Calculated properties

When Li4Ca3Si2N6 in C2/m, no. 12 is calculated with an estimate of Ce³⁺'s light (r2SCAN+U ΔSCF and a learned potential's force constants), the Ce(III) luminescence Stokes shift (est.) is 0.30 eV and the predicted full width at half maximum of each of the two Ce³⁺ emission sub-bands at 300 K is 232 meV.
When β-V2O5 in P21/m is calculated with r2SCAN+U+rVV10, the modulus of rigidity (G) is 48 GPa and the E is 116 GPa.
We ran hybrid DFT (HSE06) on Ti13W2O32 in C2 and found that its calculated band gap with SOC is 2.43 eV.
When ScInAl2O6 in Pna21 is calculated with DD-RSH-CAM with spin-orbit coupling, the offset of the lowest direct gap above the band gap calculated with DD-RSH-CAM is 0.00 eV.
We ran DFT (r2SCAN) on Be2BPN4 in Pc, no. 7 and found that its E_f is -1.2 eV per atom.
When tenorite (CuO) is calculated with r2SCAN+U+rVV10, the average volume per atom is 10 Å³/atom. Measurements on it find a volume of 10.13 Å³/atom (diffraction).
When CsC8Te in P-1, no. 2 is calculated with r2SCAN+rVV10, the E_f is -0.2 eV per atom.
When NdScNi in Pnma, no. 62 is calculated with BEEF-vdW, the crystallographic density Dx is 6.08 g/cm³ and the D(EF) is 0.95 per eV per atom.
When CaCdTe2 in R-3m, no. 166 is calculated with r2SCAN+rVV10, the E_f is -1.1 eV per atom.
When Pd2Te3 in R-3m, no. 166 is calculated with r2SCAN+rVV10, the K0 is 66 GPa.
When Rh2Ga3As4 in P-4m2, no. 115 (NM calculation) is calculated with r2SCAN+rVV10, the average volume per atom is 21 Å³/atom.
We ran r2SCAN+rVV10 on CsPt3Ga4 in R-3m, no. 166 and found that its total magnetic moment per atom is 0.0 μ_B/atom.